{"formula": "ScMnPt2", "sg": "P4/mmm", "xc": "SevenNet-0 (machine-learned potential)", "bulk modulus [GPa]": 155}
{"formula": "Co3NiGe4", "sg": "C2/m", "xc": "DFT-PBEsol", "bulk modulus [GPa]": 168}
{"formula": "Al3Co4Ag", "sg": "P3m1", "xc": "PET-OMat-S (machine-learned potential)", "bulk modulus [GPa]": 124}
{"formula": "CsRb3Gd4Te8", "sg": "R-3m", "xc": "HSE12", "bulk modulus [GPa]": 28}
{"formula": "V3GaC", "sg": "Pm-3m", "xc": "DFT-HSE06", "remark": "doubtful", "bulk modulus [GPa]": 173}
{"formula": "Mn3FePdNi3", "sg": "P4mm", "xc": "MACE-MPA-0 (machine-learned potential)", "remark": "doubtful: it relaxed to a cell whose proportions differ from the given one's by over 8%", "bulk modulus [GPa]": 156}
{"formula": "Mg2SiTe4", "sg": "I-42m", "xc": "optPBE-vdW", "bulk modulus [GPa]": 24}
{"formula": "Sc3FeSe6", "sg": "R-3", "xc": "DFT-r2SCAN", "bulk modulus [GPa]": 65}
{"formula": "In2Al6P5As3", "sg": "P3m1", "xc": "PET-OMAD-S (machine-learned potential)", "bulk modulus [GPa]": 72}
{"formula": "TeBiCl", "sg": "P3m1", "xc": "PBEsol+D3", "remark": "doubtful: it relaxed to a cell whose proportions differ from the given one's by over 8%", "bulk modulus [GPa]": 36, "lab value": "TeBiCl (hexagonal layered low-pressure phase, P63mc): bulk modulus = 29 GPa (high-pressure powder XRD)"}
{"formula": "Ni2PbGa2", "sg": "P63/mmc", "xc": "MACE-MPA-0 (machine-learned potential)", "bulk modulus [GPa]": 78}
{"formula": "NiAgPd3Al", "sg": "P-6m2", "xc": "EAM (force field)", "bulk modulus [GPa]": 133}
{"formula": "CdZrO3", "sg": "Pnma", "xc": "MACE-MPA-0 (machine-learned potential)", "bulk modulus [GPa]": 162}
{"formula": "C16H11BrO", "sg": "P1", "xc": "rVV10", "bulk modulus [GPa]": 13}
{"formula": "Ba2N6IBr", "sg": "Pm", "xc": "PET-MAD-S 1.6 (machine-learned potential)", "bulk modulus [GPa]": 32}
{"formula": "Lu2Si2Se7", "sg": "C2/m", "xc": "DFT-PBEsol", "bulk modulus [GPa]": 46}